Task: estimate the r²SCAN result for La5Au2C2 (Pbam).
Answer: V/N 26.3 Å3/atom

Q: What does r²SCAN give for AmMg2H6 (P4/mmm)?
A: The V/N is 12.1 Å3/atom.

Task: estimate the r2SCAN+rVV10 result for PtGeSeS2 (C2/m).
Answer: V/N 22.6 Å3/atom

Task: estimate the r²SCAN result for Ti4Ir2Zn3 (C2/m).
Answer: V/N 15.5 Å3/atom

Task: estimate the r²SCAN result for MnV2S4 (C2/m).
Answer: V/N 17.3 Å3/atom

Task: estimate the r²SCAN result for Y2Al (Pnma).
Answer: V/N 26.7 Å3/atom

Q: What does r²SCAN give for FeCoPt2 (I4/mmm)?
A: The V/N is 13.7 Å3/atom.

Task: estimate the r²SCAN result for NaLi6IrO6 (C2/m).
Answer: V/N 9.2 Å3/atom

Q: What does r2SCAN+rVV10 give for Cs2Ce2PaS6 (C2/m)?
A: The V/N is 33.5 Å3/atom.

Task: estimate the r²SCAN result for Zr2Pd4GaAl (P-3m1).
Answer: V/N 17.1 Å3/atom

Q: What does r²SCAN give for SrRh4Sb12 (Im-3)?
A: The V/N is 24.4 Å3/atom.

Task: estimate the r2SCAN+rVV10 result for ordered ScI0.5Br1.5 (C2/m).
Answer: V/N 28.6 Å3/atom

Task: estimate the r²SCAN result for Ca2YRh9 (R-3m).
Answer: V/N 17.1 Å3/atom

Task: estimate the r²SCAN result for YPtCuSn2 (I-4m2).
Answer: V/N 21.3 Å3/atom

Q: What does r²SCAN give for MnRh3Al2 (P4/mmm)?
A: The V/N is 13.5 Å3/atom.

Task: estimate the r²SCAN result for BaMg2Au (Cmcm).
Answer: V/N 28.5 Å3/atom

Q: What does r2SCAN+U give for TiNb3O2Cl7 (C2/c)?
A: The V/N is 23.1 Å3/atom.

Q: What does r2SCAN+rVV10 give for BaIn2Se4 (Fddd)?
A: The V/N is 31.2 Å3/atom.

Q: What does r²SCAN give for BaZnOS (Pca21)?
A: The V/N is 21.1 Å3/atom.
In experiments on BaZnOS (Cmcm), the volume is 19.47 Å³/atom (240 K, diffraction).

Q: What does r2SCAN+rVV10 give for NaTlInCl6 (P-31c)?
A: The V/N is 26.6 Å3/atom.

Task: estimate the r²SCAN result for La2MgPt3P4 (P-4m2).
Answer: V/N 18.5 Å3/atom

Q: What does r2SCAN+U give for KPb2UCl8 (P2/m)?
A: The V/N is 33.3 Å3/atom.

Task: estimate the r2SCAN+rVV10 result for Cs6Au2I3Cl (C2/m).
Answer: V/N 49.9 Å3/atom

Q: What does r²SCAN give for BaCaAmSbO6 (C2/c)?
A: The V/N is 14.8 Å3/atom.